Computed values

EAM (force field) predicts that CuPt (Pmma, no. 51) has a maximum phonon frequency at Γ (simulation cell) of 240.5 cm^-1.
When SrO (Fm-3m) is measured, a = 5.14 Å (rock salt, 298 K) and the density is 5.1 g/cm³ (cubic, 298 K). DFT-r2SCAN predicts that rock-salt SrO (Fm-3m) has an a-axis lattice constant of 5.160 Å, a mass density of 5.010 g/cm³, a mean distance to the closest neighbouring atom of 2.580 Å, a minimum first-shell distance around O of 2.580 Å and a d_max from O to its first coordination shell of 2.580 Å.
DFT-r2SCAN predicts that Pt3Zn (I4/mmm, no. 139) (remark: without LO-TO splitting) has a maximum zone-center phonon frequency (no LO-TO splitting) of 186 cm^-1.
Measurements on unstrained SiC (P3m1) find a volume of 10.34 Å³/atom (diffraction). MEAM (force field) gives 10H-silicon carbide (P3m1, no. 156) (biaxially strained by -0.5% in the (10-10) plane) an average volume per atom of 10.3 Å3/atom.
SevenNet-l3i5 (machine-learned potential) gives WNi2 (Immm, no. 71) (remark: without LO-TO splitting) a maximum zone-center phonon frequency (no LO-TO splitting) of 227 cm^-1.
DFT-r2SCAN predicts that ordered Si0.125Ge0.875 (P-4m2, no. 115) (P = 2 GPa) has an average volume per atom of 21.9 Å3/atom.
BEEF-vdW predicts that GaAl3N3P (Amm2) (remark: without LO-TO splitting) has a maximum zone-center phonon frequency (no LO-TO splitting) of 576 cm^-1.
DFT (LDA) predicts that CsVOBrCl3 (P1) (+2% biaxial strain in the (100) plane) has an average volume per atom of 25.2 Å3/atom.
DFT-PBEsol gives Pd (R-3m) a resistivity–mean free path product in the basal plane of 3.896 10⁻¹⁶ Ω m², an out-of-plane (c-axis) ρλ product of 7.440 10⁻¹⁶ Ω m² and a ΔE vs. FCC of 19.35 meV per atom.
DFT (LDA) gives ilmenite-type magnesium metastannate an average volume per atom of 11.0 Å3/atom.
DFT-HSE06 predicts that W4C3 (I4/mmm, no. 139) (remark: doubtful: it includes the strain energy of another functional's geometry) has an E_form of 0.14 eV per atom.
r2SCAN+rVV10 predicts that SnGeO2 (P4mm) has an average volume per atom of 15.3 Å3/atom.
DFT-r2SCAN gives TiCdGa2 (P4/mmm) a mean density of states in a window of roughly ±0.2 eV centred on EF of 0.336 states/eV per atom and a mean carrier speed at the Fermi energy of 6.126 10⁵ m/s.
MACE-MPA-0+D3(BJ) (machine-learned potential) predicts that AlSeCl7 (P1, no. 1) has a minimum optical phonon frequency ω_min at the Γ point (imaginary modes negative) of 23.46 cm^-1.
LAK predicts that TiCoPdGa (I-4m2, no. 119) (P = 4 GPa) has a mean density of states in a window of roughly ±0.2 eV centred on EF of 0.243 states/eV per atom and a mean carrier speed at the Fermi energy of 2.464 10⁵ m/s.
HSE12s gives V4NiGaC2 (P-6m2, no. 187) a calculated band-gap energy of 0.00 eV.
DFT-r2SCAN predicts that RhIr (P-3m1, no. 164) has a room-temperature resistivity of 10.2 μΩ·cm.
Measurements on unstrained MoTe2 (P63/mmc) find a volume of 24.96 Å³/atom (diffraction). DFT (LDA) predicts that 2H-MoTe2 (P63/mmc) (-1% uniaxial strain along [0001]) has an average volume per atom of 23.5 Å3/atom.
When unstrained Ti2AlN (H phase, P63/mmc) is measured, a = 2.991, c = 13.619 Å. When unstrained Ti2AlN (hexagonal H phase, P63/mmc) is measured, the density is 4.29 g/cm³ (calculated from lattice parameters). DFT-r2SCAN predicts that Ti2AlN MAX phase (under uniaxial strain of -1% in the [1-100] direction) has a c of 13.64 Å, a mass density of 4.371 g/cm³, a mean distance to the closest neighbouring atom of 2.255 Å, a minimum first-shell distance around Ti of 2.066 Å, a d_max from Ti to its first coordination shell of 2.077 Å and an average lateral strain of 0.200 %.
DFT-PBEsol gives B4AsSb3 (R3m, no. 160) a minimum optical phonon frequency ω_min at the Γ point (imaginary modes negative) of 75.69 cm^-1.
Experimentally, ZnSe (F-43m) has a band gap of 2.7 eV (p-type). GW (G₀W₀@HSE06) predicts that zinc-blende ZnSe (F-43m) has a calculated band-gap energy of 2.92 eV.
DFT-HSE06 gives Hf2CuPdAl2 (C2/m) an E_form of -0.55 eV per atom.
vdW-DF2 gives hafnium molybdate (P-3m1, no. 164) (-3.6% (0001) biaxial strain, out-of-plane dimension fixed) an E(ε) − E(0) of 25.58 meV per atom and a mean in-plane stress σ∥ (positive = tensile) of -6.821 GPa.
PET-MAD-S 1.6+D3(BJ) (machine-learned potential) predicts that Mg2Cd2SSe3 (P3m1, no. 156) (biaxially strained by -1% in the (11-20) plane) has an E(ε) − E(0) of 1.049 meV per atom and a mean in-plane stress σ∥ (positive = tensile) of -0.662 GPa.
SevenNet-l3i5 (machine-learned potential) gives Na2N3I (P4/mbm, no. 127) an average volume per atom of 20.0 Å3/atom.
MACE-MPA-0 (machine-learned potential) predicts that K2SrGeCl6 (R3, no. 146) has a minimum optical phonon frequency ω_min at the Γ point (imaginary modes negative) of 51.66 cm^-1.
optPBE-vdW predicts that Sn3Se4Te2 (C2/m) has an average volume per atom of 30.0 Å3/atom.
optPBE-vdW predicts that Mg2CdZnO4 (P-4m2, no. 115) has a G_Hill of 35.19 GPa, a Hill Young's modulus EH of 95.59 GPa, a C11 of 180.5 GPa, a C12 of 56.74 GPa and a C13 of 100.8 GPa.
SOGGA gives BaMgAu2 (R-3m, no. 166) a calculated band-gap energy of 0.00 eV.
DFT-r2SCAN gives LaZrTaO6 (P4_2nm, no. 102) a minimum optical phonon frequency ω_min at the Γ point (imaginary modes negative) of -41.99 cm^-1, a direction-averaged optical dielectric constant of 4.621, a directionally averaged long-wavelength refractive index of 2.150 and a birefringence n∥ − n⊥ relative to the optic axis of 0.058.
PET-OMAD-S+D3(BJ) (machine-learned potential) gives CsKCa2Sb2 (P4mm) a minimum optical phonon frequency ω_min at the Γ point (imaginary modes negative) of 52.37 cm^-1.
As measured, unstrained Ni3In (P63/mmc) has a band gap of 0 eV (a metal, no gap). HISS gives Ni3Sn-type Ni3In (under uniaxial strain of -0.8% in the [1-100] direction) (remark: doubtful: the cell isn't fully relaxed) a calculated band-gap energy of 0.00 eV.